Simulation summary

Cl5 O1 Rb2 W1 (I4mm), +1.5% uniaxial strain along [001]
functional: HSE06
atomic volume: 28.5 Å³ per atom

S2 Se1 Te1 Zn4 (Pm), +1.6% uniaxial strain along [100]
functional: PBEsol
E(ε) − E(0): 1.897 meV atom⁻¹
stress along the uniaxial loading direction (positive for tension): 1.732 GPa

A-type lanthanum oxide
functional: HSE06
atomic volume: 16.3 Å³ per atom
experimental value: La2O3 (Ia-3): volume 18.62 Å³/atom (diffraction)

Hf1 In1 Ru2 (P4/mmm)
functional: PBEsol
atomic volume: 16.2 Å³ per atom

Cu1 Ga2 In1 La1 (I-4m2)
functional: PBEsol
lowest q = 0 optical phonon frequency ν<sub>opt</sub> (minus sign if imaginary): 55.88 cm^-1
ρ<sub>ph</sub>(300 K) in the ab plane: 18.20 μΩ cm
c-axis electron-phonon resistivity at room temperature: 24.37 μΩ cm
electron-phonon coupling constant λ: 0.311
mean free path of electrons at room temperature: 11.27 nm

Co3 Ir1 La2 Ti4 (Amm2)
functional: PBEsol
longitudinal sound velocity v<sub>l</sub> (polycrystalline): 4.548 km/s
aggregate shear-wave velocity V<sub>S</sub>: 1.964 km/s
Θ<sub>D</sub> (elastic): 253.4 K

Co1 Ni2 Ru2 (C2/m)
functional: PBEsol
DOS within ~0.4 eV of E<sub>F</sub>: 1.322 states/eV per atom
spin polarization around the Fermi energy: -31.85 %
highest Gamma-point phonon wavenumber of the calculated cell: 276.8 cm^-1
max. atomic spin moment m<sub>s</sub>: 1.760 μ_B
ΔE<sub>mix</sub> vs. R-3m Ru<sub>2</sub>Co<sub>3</sub> and R-3m Ru<sub>2</sub>Ni<sub>3</sub>: 5.043 meV atom⁻¹

SrRhGe2Si (I4mm)
functional: HSEsol
DOS within ~0.2 eV of E<sub>F</sub>: 0.296 states/eV per atom

MgAl2GeN4 (I-42m)
functional: TASK
remark: doubtful
average electron effective mass: 0.42 m0

RbIrF6 (R-3m)
functional: r2SCAN
atomic volume: 16.3 Å³ per atom

Mg1 N4 Sc2 Si1 (I-42m)
functional: r2SCAN
unit-cell parameter a: 4.741 Å
lattice constant c: 8.949 Å
calculated density: 3.274 g/cm^3
average distance from each atom to its closest neighbor: 1.898 Å

Hf1 Mo4 Se10 (P-3m1)
functional: optB88-vdW
DOS within ~0.4 eV of E<sub>F</sub>: 0.607 states/eV per atom

BaCaAu2Ag2 (P-3m1), at 8 GPa
functional: HSE06
DOS within ~0.2 eV of E<sub>F</sub>: 0.276 states/eV per atom

As1 N1 O1 (P3<sub>2</sub>)
functional: PBEsol
atomic volume: 13.2 Å³ per atom

Hf1 Si2 Ta2 Zr1 (I4mm)
functional: PET-OMAD-S (machine-learned potential)
lowest q = 0 optical phonon frequency ν<sub>opt</sub> (minus sign if imaginary): 107.5 cm^-1

Al1 I6 In2 Rb1 (R3)
functional: PET-MAD-S 1.6 (machine-learned potential)
remark: without LO-TO splitting
top zone-centre optical mode: 202 cm^-1

Cd2 Na1 S1 Sc1 Se3 (Cm)
functional: PBEsol
remark: without LO-TO splitting
top zone-centre optical mode: 344 cm^-1

beta-beryllium oxide
functional: r²SCAN+rVV10
formation energy per atom: -3.01 eV per atom
experimental value: BeO (bromellite, P63mc): formation enthalpy -598.7 kJ/mol (298 K)

ordered YSi<sub>0.25</sub>Ge<sub>0.75</sub> (Cm)
functional: rev-vdW-DF2
remark: doubtful: it includes the strain energy of another functional's geometry
ΔE<sub>mix</sub> vs. Cmcm YSi and Cmcm YGe: 5.609 meV atom⁻¹

Al6 As5 Sb1 (P-4m2), at 1 GPa
functional: HSE06
calculated direct band gap: 1.707 eV

W3Zn2CdAl6 (Fmmm)
functional: PBEsol
DOS within ~0.4 eV of E<sub>F</sub>: 0.135 states/eV per atom

B2 Ba3 Hf3 O12 (P-62m)
functional: HSE06
calculated bandgap energy: 5.31 eV

La2 Mg3 (C2/m)
functional: PBEsol
remark: doubtful: the cells may differ in a second way, such as a distortion that only some of them made, so their differences needn't come from the stated change
atomic volume: 27.5 Å³ per atom

CsZnAgSe2 (Cmme)
functional: N12
direction-averaged hole mass m<sub>h</sub> (harmonic mean): 0.884 m0
G<sub>VRH</sub>: 7.62 GPa
E<sub>VRH</sub>: 19.93 GPa
highest Gamma-point phonon wavenumber of the calculated cell: 237.3 cm^-1
VRH Poisson's ratio: 0.307
longitudinal sound velocity v<sub>l</sub> (polycrystalline): 2.283 km/s